DFT results

As measured, Sn (I41/amd) has a volume of 27.06 Å³/atom (298 K, diffraction).
Q: What does DFT (PBE) give for β-Sn in I41/amd?
A: The average volume per atom is 28.3 A^3/atom.

Task: estimate the SevenNet-l3i5 (machine-learned potential) result for RhCoAl$_{2}$ in P4/mmm.
Answer: average volume per atom 12.7 A^3/atom

Q: What does PET-OMat-S+D3(BJ) (machine-learned potential) give for InAlSe$_{3}$ in R3c?
A: The average volume per atom is 22.7 A^3/atom.

Experimentally, SiO2 (P3121) has a volume of 12.57 Å³/atom (diffraction).
Q: What does MACE-MPA-0+D3(BJ) (machine-learned potential) give for α-quartz silicon dioxide?
A: The average volume per atom is 12.6 A^3/atom.